- Cd2B5O9At·H2O (space group P1): HSE06 hybrid DFT computed minimum direct band gap 3.89 eV
- InBr (space group I41/amd): HSE06+D3 computed minimum direct band gap 1.58 eV, D_calc 5.26 g/cc; vs experiment: InBr (Cmcm): smallest direct gap 2.33 eV (2 K, polarised reflection), density 4.98 g/cm³